Computed values

r2SCAN predicts that Co6VTa (space group P-6m2) (at 8 GPa) has a volume strain εV of -2.750 %. PBE predicts that TaMoN2 (space group P-3m1) (-0.8% biaxial strain in the (10-10) plane) has an average volume per atom of 10.4 Å3/atom. SevenNet-l3i5 (machine-learned potential) predicts that L11 NiCu (space group R-3m) has a structural energy difference relative to the P-6m2 form of -1.37 meV per atom. LDA predicts that Zr2S3Se (space group P3m1) has an electron band mass of 0.62 m0. r2SCAN predicts that dyscrasite (Ag3Sb) (space group Pmm2) has a unit-cell parameter a of 3.284 angstrom, a length of lattice vector b of 4.693 angstrom, a lattice constant c of 5.119 angstrom, a ρ_calc of 9.374 g cm⁻³, a mean nearest-neighbour distance of 2.920 angstrom and a distance from silver to the closest atom in its first coordination shell of 2.898 angstrom. Experiment gives it a = 2.979, b = 4.813, c = 5.215 Å (diffraction, on the paper's own axes) and a density of 9.76 g/cm³ (dyscrasite, calculated from X-ray cell). LDA predicts that a two-dimensional crystal of SnZrO4 has a directionally averaged hole effective mass (harmonic mean) of 1.708 m0. optB86b-vdW predicts that CoNi3B2 (space group Fmm2) has a net magnetization of 0.12 μ_B/atom. PBEsol predicts that WTa2CN2 (space group Pm) (+2.4% uniaxial strain along [001]) has a density of states within about 0.2 eV of the Fermi energy of 0.150 states/eV per atom. PBEsol predicts that PbGaCu6 (space group Pmm2) has a formation energy per atom of 0.06 eV/atom. r2SCAN predicts that Ti2CN (space group R-3m) (+1% biaxial strain in the (0001) plane) has an average volume per atom of 10.0 Å3/atom. LDA gives 2H-WSe2 an electron band mass of 0.53 m0. r2SCAN predicts that corundum-type Cr2O3 (-2% biaxial strain in the (10-10) plane) has a largest atomic spin magnetic moment of 2.781 μ_B, a strain energy Es of 9.832 meV per atom and an avg. in-plane stress (+ = tension) of -7.865 GPa. Experimentally, unstrained Cr2O3 (R-3c) has an ordered moment of 2.8 μB (for Cr, 4.2 K). PBEsol predicts that defect chalcopyrite Ga2HgS4 (+1% uniaxial strain along [001]) has a unit-cell parameter a of 5.490 angstrom, a lattice constant c of 10.33 angstrom, a ρ_calc of 4.994 g cm⁻³, a mean nearest-neighbour distance of 2.323 angstrom, a distance from gallium to the closest atom in its first coordination shell of 2.287 angstrom and a maximum distance from Ga to its first-shell neighbors of 2.290 angstrom. When unstrained Ga2HgS4 (chalcopyrite type, I-4) is measured, the density is 4.95 g/cm³. When unstrained Ga2HgS4 (tetragonal, I-4) is measured, a = 5.507, c = 10.23 Å. GW (G₀W₀@PBE) predicts that Sb2Se2Te (space group R-3m) (+2% biaxial strain in the (0001) plane) has a calculated minimum direct band gap of 0.269 eV. revPBE gives beta-Ni3Sb a formation energy per atom of -0.10 eV/atom. When Ni3Sb (δ, Pmmn) is measured, the formation enthalpy is -75.3 kJ/mol. PBE+D2 predicts that a two-dimensional crystal of InS has an E_vac − E_CBM of 4.66 eV. LDA predicts that Co9WTaTi (space group P3m1) (+2.4% uniaxial strain along [0001]) has a density of states within about 0.4 eV of the Fermi energy of 1.138 states/eV per atom. PBEsol predicts that SnMg14Sb (space group Amm2) (+2.4% biaxial strain in the (001) plane) has a density of states within about 0.4 eV of the Fermi energy of 0.406 states/eV per atom and an avg. in-plane stress (+ = tension) of 1.535 GPa. HSE06 gives Nb2MoN3 (space group P-6m2) a calculated E_gap of 0.00 eV. optB86b-vdW gives Ni2CoSi6 (space group Immm) (-1.5% biaxial strain in the (001) plane) a calculated E_gap of 0.00 eV. MACE-MPA-0 (machine-learned potential) predicts that Al3NPAs (space group P3m1) has an average volume per atom of 17.8 Å3/atom. PBE gives defect chalcopyrite In2HgSe4 (-0.75% biaxial strain in the (001) plane) a minimum optical phonon frequency ω_min at the Γ point (imaginary modes negative) of 43.46 cm^-1. PBE gives MnS (space group I-4m2) (-2.25% biaxial strain in the (001) plane) a unit-cell parameter a of 3.824 angstrom, a lattice constant c of 5.543 angstrom, a ρ_calc of 3.564 g cm⁻³, a mean nearest-neighbour distance of 2.361 angstrom, a distance from manganese to the closest atom in its first coordination shell of 2.361 angstrom and a maximum distance from Mn to its first-shell neighbors of 2.361 angstrom. In experiments on unstrained MnS (α, cubic, Fm-3m), the density is 4 g/cm³ (298 K). PBE+D3(BJ) gives In6Te3Se2S (space group Cm) an average volume per atom of 31.7 Å3/atom.